Calculated properties

Crystal	Symmetry	System	Functional	Remark	V/N [Å^3/atom]	experiment
copper	-	-	GFN1-xTB (tight binding)	-	14	volume = 11.81 Å³/atom (diffraction)
MnFeNi	#107	(001) biaxial strain, ε = +1.5%	MEAM (force field)	-	12	-
SnSi₃O₈	#12	-	PBE	-	9	-
GeSi₂O₆	#5	(001) biaxial strain, ε = -2%	PET-MAD-S 1.6 (machine-learned potential)	-	13	-
GaAlO₃	#31	-	PBE	-	15	-
Cd₅S₃Se₂	#8	-	PBE	-	27	-
B₂NP	#187	-	GFN1-xTB (tight binding)	doubtful: it relaxed to a cell whose proportions differ from the given one's by over 8%	12	-
InAl2Sb2As	P3m1	at 6 GPa	PBEsol	-	26	-
Ag₂AlGaS₄	#82	-	r2SCAN	-	21	-
6H-zinc(II) selenide	-	-	PBE	-	24	ZnSe (F-43m): volume = 22.55 Å³/atom (diffraction)
Zn₅S₂Se₃	#119	-	PBE+D3(BJ)	-	21	-
HgZnSeTe	#3	(001) biaxial strain, ε = -3%	MACE-MPA-0 (machine-learned potential)	-	26	-
Ni₇Al₂Ga₂	#187	(0001) biaxial strain, ε = -2%	PET-OMat-S (machine-learned potential)	-	12	-
WZr₂TiSi₄	#6	-	PBE	-	16	-
germanium	#96	+2.4% uniaxial strain parallel to [110]	CHGNet 0.3.0 (machine-learned potential)	doubtful: it relaxed to a cell whose proportions differ from the given one's by over 8%	21	unstrained Ge (P43212): volume = 20.45 Å³/atom (diffraction)
Si₃C₂Ge	#156	pressurized to 10 GPa	MACE-MPA-0 (machine-learned potential)	-	12	-